Computed values

## B1 silver chloride, +2% equibiaxial strain in (001), other strain components zero
LDA results
wavenumber of the lowest-lying optical phonon at the Brillouin zone centre (negative if imaginary): 102.5 cm^-1
average high-frequency dielectric constant: 5.629
polarization-averaged long-wavelength refractive index: 2.373
lab value: unstrained AgCl (NaCl type, Fm-3m): electronic permittivity 4 (infrared reflectivity oscillator fit); unstrained AgCl (cubic, Fm-3m): refractive index 2.0224 (at 1000 nm)

## Sr4VO6 (space group R-3c)
PBE+U results
cell length a: 9.831 Å
c: 11.89 Å

## WSeTe, nanosheet, ε_biax = +1.2% in plane
PBEsol results
wavenumber of the lowest-lying optical phonon at the Brillouin zone centre (negative if imaginary): 139.2 cm^-1

## CuGaCr2Se6 (space group R3)
PBEsol results
net spin moment: 0.44 μ_B/atom

## PbBi2Te4 (space group I-4m2)
PET-OMat-S (machine-learned potential) results
wavenumber of the lowest-lying optical phonon at the Brillouin zone centre (negative if imaginary): -78.26 cm^-1

## ordered Sn0.25Si0.25Ge0.5 (space group P-4m2)
HSE06 results
calculated electronic band gap: 0.50 eV

## BaPbTiSnO6 (space group Aem2)
LAK results
remark: doubtful: it includes the strain energy of another functional's geometry
formation energy per atom: -2.55 eV/atom

## LiCuO (space group Cmcm)
PBE results
formation energy per atom: -1.13 eV/atom
lab value: LiCuO (I4/mmm): formation enthalpy -391.1 kJ/mol (powder, 298 K, HCl solution calorimetry at room temperature)

## GaBP2 (space group R3m), (0001) in-plane biaxial strain of -3%
HSEsol results
calculated min. direct gap: 2.200 eV

## cubic cadmium sulfide (space group F-43m), under +4.5% shear between [001] and [110]
PBEsol results
mean nearest-neighbour (NN) spacing: 2.522 Å
d_min(S–first shell): 2.522 Å
longest S bond length in the first coordination shell: 2.533 Å

## Cs2RbF3 (space group I4/mmm)
HSE06@PBE results
calculated min. direct gap: 7.390 eV

## HfTiO4 (space group Cmmm)
PBEsol results
mean atomic volume: 11.5 Å^3/atom